r2SCAN+rVV10 run on GaP2Sc in #166 finished: density of states within about 0.2 eV of the Fermi level = 0.224 states/eV per atom, mean Fermi velocity = 4.965 10⁵ m/s
r2SCAN+D3(BJ) run on AsBGaN in #187 finished: mean electron mass = 0.11 m_e
PBEsol run on CrO6S in #139, under 7.5 GPa pressure finished: lattice constant a = 4.789 Å, lattice constant c = 13.58 Å, density = 3.841 g/cm³, mean distance to the nearest neighbour = 1.620 Å
PBEsol run on SbNbO4 in I-4m2 finished: energy of formation = -2.0 eV/atom
PET-OMat-S (machine-learned potential) run on Al3CoIrNi in #156 finished: elastic constant C44 = 47.59 GPa, Poisson's ratio (Hill average) = 0.365, longitudinal speed of sound in a polycrystal = 5.390 km/s, transverse speed of sound in a polycrystal = 2.485 km/s, elastic Debye temperature = 357.9 K
LDA run on Mg2O4Pt in #74 finished: volume = 11 Å³/atom
PET-MAD-S 1.6 (machine-learned potential) run on Ni3PbS2Sn in #166, +1% (0001) biaxial strain finished: energy relative to the unstrained cell = 0.860 meV/atom, mean in-plane stress, positive in tension = 0.798 GPa
LDA run on Sc2Ge2O5 in P-3m1 (remark: doubtful: it includes the strain energy of another functional's geometry) finished: energy of formation = -2.4 eV/atom
PET-OMAD-S (machine-learned potential) run on AuSn8Sb in C222, +0.75% biaxial strain in the (001) plane finished: volume = 27 Å³/atom
r²SCAN run on TaSe2 (tantalum diselenide), 2D form (remark: without LO-TO splitting) finished: top optical phonon = 265 cm-1
MACE-MPA-0 (machine-learned potential) run on Pd4Ni3 in R-3m, +3% biaxial strain in the (0001) plane, other dimensions held finished: energy relative to the unstrained cell = 26.40 meV/atom, mean in-plane stress, positive in tension = 9.292 GPa
PET-OMat-S (machine-learned potential) run on Ni2PdSn in #225 finished: volume = 14 Å³/atom
PBE run on C2La3Tl2V3 in #115 finished: net moment = 0.6 μB/atom
PBEsol run on HfTa3Si4 in Pmmn finished: volume = 16 Å³/atom
revPBE+D3(BJ) run on Ag5CuGaSn in #25, uniaxial strain ε = -0.75% along [100] finished: calculated band gap = 0.0 eV
rSCAN run on Ga2O8Sc2Si in #12 finished: calculated smallest direct gap = 3.595 eV
SevenNet-l3i5 (machine-learned potential) run on MgPb2S2Se in #164, +2% (0001) biaxial strain (remark: without LO-TO splitting) finished: top optical phonon = 228 cm-1
PBEsol run on 8H-ZnS in P63mc finished: hole mass (harmonic mean over directions) = 0.388 m_e; vs measured: ZnS (phase not stated): hole mass 0.58 m_e (300 K, zincblende and wurtzite not distinguished)
PBE run on As2Ga2InP in #156 finished: lattice constant a = 4.106 Å, lattice constant c = 10.12 Å, density = 4.889 g/cm³, mean distance to the nearest neighbour = 2.473 Å
LDA run on Hf2Zr2SnSe10 in R-3m finished: density of states within about 0.4 eV of the Fermi level = 0.338 states/eV per atom
PW91 run on AsCa2Cd2I2Sb in #42, sheared by +2.4% between the [001] and [100] axes finished: calculated smallest direct gap = 1.440 eV
r²SCAN run on NiPtSi2 in #11, ordering with Pm symmetry, 50% of pairs unlike finished: density of states within about 0.4 eV of the Fermi level = 0.303 states/eV per atom
PBE run on MnPS3 (manganese phosphorus trisulfide), 2D form (remark: not the ground state) finished: largest spin moment on one atom = 4.417 μB
HSE06 run on SiC (silicon carbide) in #156 finished: calculated smallest direct gap = 3.907 eV; vs measured: SiC (3C, F-43m): smallest direct gap 6.0 eV (298 K)
PBE+U run on GeNiO4Rb in #33 finished: volume = 17 Å³/atom
HSE06@PBE run on ZnO (zinc(II) oxide) in #216 finished: calculated smallest direct gap = 2.439 eV; vs measured: band gap 3.27 eV (zinc blende)
r2SCAN+SOC run on β-thorium disilicide finished: volume = 20 Å³/atom; vs measured: volume 20.38 Å³/atom (diffraction)
PET-OMAD-S (machine-learned potential) run on LiInSe2 (LISe) in #140 finished: volume = 23 Å³/atom
PBEsol run on AgBr (silver(I) bromide) in #225, constrained to the AgCl lattice finished: bulk modulus = 97 GPa; vs measured: unstrained AgBr (rock salt, Fm-3m): bulk modulus 40.6 GPa (298 K, adiabatic, ultrasonic pulse)
PBEsol run on Ta2Nb4C3 in C2/m, C2/m order with 44% unlike pairs finished: energy of formation = -0.6 eV/atom
r²SCAN run on In4S2SeTe, 2D form finished: mean electron mass = 0.22 m_e
PBE run on C4Ni4Pr in #86 finished: volume = 11 Å³/atom